Computed values

At the PBE0 level, delafossite palladium cobaltate shows a bulk modulus of 234 GPa. In experiments on CoPdO2 (R-3m), the bulk modulus is 224 GPa (3-layer polytype, powder, high-pressure XRD to 10 GPa).